Simulation summary

## Mo3S2Se4, sheet
HISS results
remark: doubtful
EA: 3.75 eV

## Hf2Si in P-62m, (10-10) surface, 18.8 Å film
HSEsol results
average DOS within approximately ±0.2 eV of the Fermi level: 0.441 states/eV per atom

## B2 PdCu in Pm-3m
WC results
remark: doubtful: the average over energy may be far from the value at the Fermi level itself, and can even change the other way
average DOS within approximately ±0.4 eV of the Fermi level: 1.128 states/eV per atom

## AgWSr₂O₆ in C2/m
DFT-r2SCAN results
unit-cell edge length a: 10.24 Å
unit-cell edge length b: 5.561 Å
lattice parameter c: 5.637 Å

## MgHf2S4 in C2/m, (110) surface, 10.2 Å film
BLYP results
average DOS within approximately ±0.2 eV of the Fermi level: 0.390 states/eV per atom

## hexagonal magnesium boron nitride, B-site Se, x_Se = 12.5%
B3LYP results
computed energy of the lowest unoccupied state relative to the highest occupied state: 1.819 eV
net spin magnetic moment per cell: 1 μ_B
largest single-site spin moment (m_max): 0.189 μ_B

## GaHg₂CsSe₄ in I222
DFT-HSE06 results
enthalpy of formation: -0.71 eV per atom

## Co3IrAl4 in Pmmm
DFT-HSE06 results
mean atomic volume: 11.8 Å³ per atom

## ZnRh₅W₄ in P4/mmm, (101) facet, 5.4 Å thick layer
HSEsol results
computed band gap: 0.00 eV

## MnMoV₂ in Fm3̄m
r2SCAN-L results
average DOS within approximately ±0.4 eV of the Fermi level: 0.667 states/eV per atom

## GaInZn in C2/m
DFT-PBEsol results
average DOS within approximately ±0.2 eV of the Fermi level: 0.356 states/eV per atom

## ordered MgGa₀.₅Al₁.₅O₄ in R3m
DFT-PBEsol results
median ħω of optical transitions: 11.52 eV

## WTa₄Se₁₀, Ta-site Bi (site 4 of 4) in a sheet, site fraction 1/8
r2SCAN+SOC results
remark: doubtful: it includes the strain energy of another functional's geometry
substitution energy E_sub: 3.70 eV

## AsP2S6 in P-31m
r2SCAN+D3(BJ) results
bulk modulus K: 44 GPa

## MoCrY₂CSi₂ in Cm, Cr-site vanadium, site fraction 1/4
DFT-PBEsol results
substitution energy E_sub: -0.29 eV

## ordered SnSi₂.₅Ge₀.₅C in Cm
PET-OMAD-S (machine-learned potential) results
mean atomic volume: 17.8 Å³ per atom

## Cd₂Zn₂Pd₄Pt₃NiSc₄ in Fmm2
DFT-r2SCAN results
enthalpy of formation: -0.80 eV per atom

## Ga2Te5 in I4/m, Cu substituting for Te (4-fold site), 1 in 20
DFT (LDA) results
remark: doubtful
computed max. energy gap near EF: 0.355 eV
expt.: Ga2Te5 (I4/m): smallest direct gap = 1.36 eV (film, optical absorption corrected for scattering)

## Ni₄Pt₃Co₂ in C2/m, neutral Pt vacancy (next to 3 Co, 7 Ni and 2 Pt), 36-atom host supercell
DFT (LDA) results
average DOS within approximately ±0.4 eV of the Fermi level: 1.345 states/eV per atom
spin polarization near EF: -49.28 %
net spin magnetic moment per cell: 28.47 μ_B
largest single-site spin moment (m_max): 1.825 μ_B

## Y2VIr3 in R-3m, neutral V vacancy, 24-atom cell, from the pure elements
MACE-MPA-0 (machine-learned potential) results
formation energy E_f: 1.77 eV

## Mg2TiPd9 in P4/mmm
optB86b-vdW results
average DOS within approximately ±0.4 eV of the Fermi level: 0.842 states/eV per atom

## W in Pm-3n, Mg substituting for W (12-fold site), 1 in 32
DFT-HSE06 results
substitution energy E_sub: 2.17 eV

## La₅Mg₄Ca in P4/mmm
DFT-PBEsol results
mean atomic volume: 31.4 Å³ per atom

## AgAuMg₂ in P4/mmm
DFT-r2SCAN results
average DOS within approximately ±0.4 eV of the Fermi level: 0.271 states/eV per atom